[optB88-vdW] Ga2Al4N3As3 [P3m1]: cell volume per atom = 17.0 Å^3/atom
[r2SCAN meta-GGA] Cd2Hg4Te3SSe2 [P1]: Te–neighbour distance averaged over the 4 closest atoms = 2.832 Å
[r2SCANh] In3AlSb4 [Pmm2]: theoretical band gap = 0.94 eV
[PET-MAD-S 1.6+D3(BJ) (machine-learned potential)] Li2TiN2 [P-3m1], uniaxial strain ε = -1.2% along [1-100]: strain energy per atom = 1.460 meV/atom, applied uniaxial stress (σ > 0 for tension) = -4.483 GPa
[HSE12] NbRh2 [Fd-3m]: frequency of the lowest Γ-point optical mode (negative values denote imaginary frequencies) = -145.2 cm⁻¹
[rev-vdW-DF2] W2Mo2Te5Se3 [Pm]: E_form = -0.24 eV atom⁻¹
[rev-vdW-DF2] TaWTi2C4 [Pmm2]: cell volume per atom = 10.9 Å^3/atom
[r2SCAN meta-GGA] MgCaS2 [R-3m]: frequency of the lowest Γ-point optical mode (negative values denote imaginary frequencies) = 171.9 cm⁻¹, lattice thermal conductivity at 300 K, averaged over x, y and z = 9.883 W/m·K, lattice thermal conductivity perpendicular to the c axis at 300 K = 9.280 W/m·K, phonon thermal conductivity along the c-axis at 300 K = 11.09 W/m·K, mean κ_lat of the monoisotopic crystal at T = 300 K = 10.31 W/m·K
[HSE06 hybrid DFT] RhRu2Al3 [P4/mmm]: electronic DOS in a window of about ±0.2 eV centered on the Fermi energy = 0.363 states/eV per atom
[r2SCAN meta-GGA] SrAg2Se2 [P-3m1]: theoretical density = 6.162 g/cm^3, average nearest-neighbor distance ⟨dNN⟩ = 2.817 Å, cell length a = 4.442 Å, cell length c = 7.273 Å, average distance from the Se site to its 7 nearest neighbors = 2.907 Å
[DFT-LDA] rutile-type ZrO2 [P42/mnm], +2% biaxial strain in the (001) plane: theoretical lowest direct bandgap = 3.463 eV; vs expt.: unstrained ZrO2 (monoclinic, P21/c): smallest direct gap 5.3 eV (electron energy loss spectroscopy)
[DFT-LDA] aluminum nitride, -0.8% (11-20) biaxial strain: cell volume per atom = 10.0 Å^3/atom; vs expt.: unstrained AlN (P63mc): volume 10.43 Å³/atom (diffraction)